Simulation summary

When the (112̄0) PbBaSSe surface (space group R3m, #160) (6.8 Å thick) is calculated with PBE, the VBM depth below vacuum is 4.05 eV.

We ran PBEsol on Ge substituting for N in a sheet of BN (1 in 16) and found that its VBM depth below vacuum is 5.26 eV.

When a two-dimensional (2D) nanosheet of BiSb₃Te₄Se₂ is calculated with HSEsol (remark: doubtful), the VBM depth below vacuum is 5.57 eV.

Experimentally, ZnO (P63mc) has an ionisation energy of 7.82 eV (photothreshold). We ran MS2 on the (001) rock-salt ZnO surface (space group Fm3̄m, #225) (6.4 Å thick) and found that its VBM depth below vacuum is 5.11 eV.

We ran HSE06@PBE on the (100) ordered GaSe₀.₅S₀.₅ surface (space group Pmn2₁, #31) (5.6 Å thick) and found that its VBM depth below vacuum is 5.96 eV.

We ran PBE0@PBE on the (101) InNaTe₂ surface (space group I4/mcm, #140) (10.8 Å thick) and found that its VBM depth below vacuum is 5.74 eV.

When a two-dimensional (2D) nanosheet of BAs (space group Fmm2, #42) (thickness of 2 layers) is calculated with LDA (remark: doubtful: the cell's symmetry or starting geometry may have kept it from a lower structure), the VBM depth below vacuum is 4.95 eV.

We ran PBE+D3(BJ) on a two-dimensional (2D) nanosheet of Zn₂PI (space group R3m, #160) (thickness of 2 layers) (remark: doubtful) and found that its VBM depth below vacuum is 4.44 eV.

We ran r2SCAN+D3(BJ) on a two-dimensional (2D) nanosheet of In₄TeSeS₂ (space group Cm, #8) (thickness of 2 layers) (remark: doubtful) and found that its VBM depth below vacuum is 5.66 eV.

We ran rSCAN on a two-dimensional (2D) nanosheet of CuLiBr₂ (space group P4̄m2, #115) (thickness of 4 layers) and found that its VBM depth below vacuum is 5.69 eV.

Experimentally, WS2 (R3m) has an ionisation energy of 5.74 eV (film, 1 layer). We ran rev-vdW-DF2 on a two-dimensional (2D) nanosheet of 2H-WS₂ (thickness of 3 layers) and found that its VBM depth below vacuum is 5.43 eV.

When the (100) BiNaS₂ surface (space group Fdd2, #43) (6.1 Å thick) is calculated with PBE, the VBM depth below vacuum is 4.84 eV.

When the (11-20) surface of MgZn3O4 (space group P3m1) (4.9 Å film) is calculated with HSE06@PBE, the VBM depth below vacuum is 7.34 eV.

When the (112̄0) CuBaP surface (space group P6₃/mmc, #194) (6.3 Å thick) is calculated with PW91, the VBM depth below vacuum is 2.81 eV.

We ran PBE on the (112̄0) ordered Cs₀.₅K₀.₅Br surface (space group R3̄m, #166) (5.0 Å thick) and found that its VBM depth below vacuum is 5.66 eV.

When the (010) AlGaLi₂O₄ surface (space group C2/m, #12) (5.8 Å thick) is calculated with PBE, the VBM depth below vacuum is 6.28 eV.

We ran PBEsol on the (001) β-TaNO surface (7.7 Å thick) and found that its VBM depth below vacuum is 6.89 eV.

When the (001) NbLaO₄ surface (space group I4₁/a, #88) (11.5 Å thick) is calculated with vdW-DF2, the VBM depth below vacuum is 7.00 eV.

We ran PBEsol on a neutral selenium vacancy (site 1 of 3) in a sheet of PtSn₂S₃Se₃ (27-atom host supercell) (remark: doubtful) and found that its VBM depth below vacuum is 5.26 eV.

We ran HSE06@PBE on the (100) surface of Na2CdSnTe4 (space group I-42m) (12.3 Å film) and found that its VBM depth below vacuum is 5.85 eV.

We ran HSE06 on a two-dimensional (2D) nanosheet of GeBi₂SeTe₃ (space group R3m, #160) (layer count 1) (remark: doubtful: the step to a band edge, which was taken from another method's bands, may not hold here) and found that its VBM depth below vacuum is 4.77 eV.

When the (100) Na₂KAsO₄ surface (space group I4̄2m, #121) (8.6 Å thick) is calculated with r2SCAN, the VBM depth below vacuum is 6.55 eV.

When the (110) CoSbO₄ surface (space group Imma, #74) (6.3 Å thick) is calculated with HSE03, the VBM depth below vacuum is 7.33 eV.

In experiments on SnO2 (P42/mnm), the ionisation energy is 7.9 eV. When the (0001) surface of SnO2 (space group P3121) (12.5 Å film) is calculated with HSE06@PBE, the VBM depth below vacuum is 8.67 eV.